Calculated properties

With PBE, we obtain for HfTiGe2 (space group No. 65) (-1.5% uniaxial deformation along [010]) a calculated band gap Eg of 0.00 eV.
With HSEsol, we obtain for Ba2SrTi3O9 (space group No. 156) (+2% uniaxial deformation along [1-100]) a calculated band gap Eg of 3.46 eV.
With r²SCAN, we obtain for tin monophosphide (space group No. 216) (remark: doubtful: it includes the strain energy of another functional's geometry) a relative total energy (P-3m1 phase taken as zero) of 255.1 meV per atom.
Calculations on ZnCu2 (space group No. 139) (+1% biaxial strain parallel to (001)) with PBE yield a wavenumber of the lowest-lying optical phonon at the Brillouin zone centre (negative if imaginary) of 175.7 cm⁻¹.
With PBE, we obtain for AuSn2 (space group No. 61) (+0.75% biaxial strain parallel to (001)) a length of lattice vector a of 7.104 Å, a unit-cell parameter b of 7.214 Å, a cell length c of 12.02 Å, a crystal density of 9.365 g/cm^3, a mean NN distance of 2.803 Å and a smallest first-neighbour distance of gold of 2.802 Å. In experiments on AuSn2 (Pbca), a = 6.898, b = 7.011, c = 11.773 Å (diffraction, on the paper's own axes). In experiments on unstrained AuSn2 (Pbca), the density is 10.168 g/cm³ (296.9 K, specific gravity of alloy at this composition).
Calculations on RbLaHf2S6 (space group P4/mmm) with AM05 yield an average electron effective mass of 0.24 m_e.
Calculations on Ti2NbGe6 (space group No. 21) (-2% biaxial strain parallel to (010)) with r²SCAN yield a DOS near EF (about ±0.2 eV) of 0.311 states/eV per atom and a mean in-plane stress σ∥ (positive = tensile) of -7.601 GPa.
With mBJ, we obtain for Zn5SSe3Te (space group No. 44) an average electron effective mass of 0.21 m_e.
With PBEsol, we obtain for AuIn (space group P4/mmm) (started as Cmmm) a calculated band gap Eg of 0.00 eV. Experimentally, AuIn (phase not stated) has a band gap of 0 eV (a metal, no gap).
With PBE, we obtain for B2 CoGa (space group Pm-3m) (+1% biaxial strain in the (110) plane) a wavenumber of the lowest-lying optical phonon at the Brillouin zone centre (negative if imaginary) of 211.8 cm⁻¹.
Calculations on TaSi3C4 (space group No. 156) with PBE yield a wavenumber of the lowest-lying optical phonon at the Brillouin zone centre (negative if imaginary) of 86.67 cm⁻¹.
Calculations on SnGe3O8 (space group No. 12) (+1% uniaxial deformation along [001], cell otherwise fixed) with LDA yield an average electron effective mass of 0.22 m_e.